Simulation summary

Compound & Symmetry & System & Functional & Mean atomic volume [A^3/atom] & experimental value \\
\hline
C₃Ge₂ & R3m & -2% biaxial strain in the (0001) plane & GFN1-xTB (tight binding) & 11.1 & - \\
wurtzite zinc sulphide & P6₃mc & - & PBE & 20.2 & volume 19.81 Å³/atom (diffraction) \\
Al₂As₃Ga₂Sb & Fmm2 & at 2 GPa & PET-MAD-S 1.6 (machine-learned potential) & 23.6 & - \\
zirconium germanate & P2₁ & - & PBE & 11.0 & ZrGeO4 (I41/a): volume 10.41 Å³/atom (diffraction) \\
GeHfO₈Zr₂ & P4̄m2 & at 10 GPa & PET-OMat-S (machine-learned potential) & 10.6 & - \\
Gd2RuAg3 & P63/mmc & - & PBE+U & 20.9 & - \\
Al₄AuCu & Cccm & +2.4% uniaxial strain along [100] & PBE & 16.5 & - \\
HgZnSe2 & P3m1 & - & SevenNet-l3i5 (machine-learned potential) & 27.1 & - \\
hexagonal close-packed osmium & - & - & PBEsol & 13.8 & volume 13.99 Å³/atom (diffraction) \\
BST50 & Cm & - & PBEsol & 12.3 & - \\
HgFeAl4S8 & F-43m & - & MACE-MPA-0 (machine-learned potential) & 19.0 & - \\
ThGeO4 & I41/a & +0.75% biaxial strain in the (001) plane & r2SCAN & 12.9 & unstrained ThGeO4 (I41/amd): volume 14.24 Å³/atom (diffraction) \\